ivsite (Na3(HSO4)(SO4)): theory against experiment

Volume
- experiment: 12.90 Å³/atom (diffraction)
- experiment: 12.87 Å³/atom (294 K, diffraction)
- experiment: 12.74 Å³/atom (100 K, diffraction)
- calculated, DFT (r2SCAN): 12.81 Å³/atom